Comparing methods with experiment: volume

K4Mn3F12 (I41/amd). Calculations give 14.98 Å³/atom with r²SCAN+U. Experiment gives 14.97 Å³/atom (diffraction).

Na2In2GeS6 (Cc). Calculations give 25.64 Å³/atom with r²SCANh, 26.05 Å³/atom with PBE0, 25.26 Å³/atom with PBEsol, 25.93 Å³/atom with HSE06, 26.67 Å³/atom with PBE, 23.85 Å³/atom with LDA, 25.11 Å³/atom with vdW-DF3-opt2 and 25.74 Å³/atom with r2SCAN. In the lab it is 25.07 Å³/atom (293 K, diffraction).

Sr5Mo2N7 (P-1). Calculations give 17.84 Å³/atom with r2SCAN, 17.56 Å³/atom with r²SCAN+rVV10 and 17.81 Å³/atom with HSE06. Experiment gives 17.53 Å³/atom (diffraction).

NaClO4 (Cmcm). Calculations give 15.39 Å³/atom with PBE. In the lab it is 13.58 Å³/atom (diffraction).

C10H14CdN4O4 (P-1). Calculations give 9.32 Å³/atom with r²SCAN+rVV10. In the lab it is 10.08 Å³/atom (293 K, diffraction).

CaGa4O7 (C2/c). Calculations give 13.61 Å³/atom with HSE06, 13.76 Å³/atom with MACE-MPA-0+D3(BJ) (machine-learned potential), 14.04 Å³/atom with SevenNet-0 (machine-learned potential), 14.03 Å³/atom with PBE, 13.55 Å³/atom with PBEsol, 13.45 Å³/atom with r²SCANh, 13.41 Å³/atom with r²SCAN+rVV10 and 13.53 Å³/atom with r2SCAN. Experiment gives 13.36 Å³/atom (diffraction).

brezinaite (Cr3S4) (C2/m). Calculations give 16.58 Å³/atom with r²SCAN+rVV10, 16.73 Å³/atom with r2SCAN, 15.98 Å³/atom with PBE, 16.48 Å³/atom with PET-OMat-S (machine-learned potential) and 17.26 Å³/atom with PW91. Measurements give 15.71 Å³/atom (diffraction).

C2H6N8O3 (P-1). Calculations give 9.3 Å³/atom with r²SCAN+rVV10. Experiment gives 9.79 Å³/atom (173 K, diffraction).

CsCl-type MgAu. Calculations give 17.55 Å³/atom with vdW-DF-C09, 18.13 Å³/atom with CHGNet 0.3.0 (machine-learned potential), 18.04 Å³/atom with PET-OMat-S (machine-learned potential), 19.09 Å³/atom with EAM (force field), 18.48 Å³/atom with revPBE, 17.5 Å³/atom with r2SCAN, 16.72 Å³/atom with LDA and 17.69 Å³/atom with HSE06. Measurements give 17.31 Å³/atom (diffraction) and 17.48 Å³/atom (diffraction).

C8H6EuNO8 (P-1). Calculations give 10.64 Å³/atom with r²SCAN+rVV10. Measurements give 11.24 Å³/atom (93 K, diffraction).

Bi2MnTe4 (R-3m). Calculations give 33.16 Å³/atom with r2SCAN, 34.08 Å³/atom with PBE+U, 30.07 Å³/atom with LDA, 32.41 Å³/atom with r²SCAN+rVV10, at 300 K with vibrations, 30.4 Å³/atom with PBEsol, 33.2 Å³/atom with PBE0, 32.23 Å³/atom with r²SCAN+D4 and 31.95 Å³/atom with r²SCAN+rVV10. Experiment gives 31.69 Å³/atom (diffraction).

Sm3TiSb5 (P63/mcm). Calculations give 26.25 Å³/atom with r2SCAN, 25.06 Å³/atom with PBEsol and 25.79 Å³/atom with r²SCAN+rVV10. Measurements give 25.49 Å³/atom (295 K, diffraction).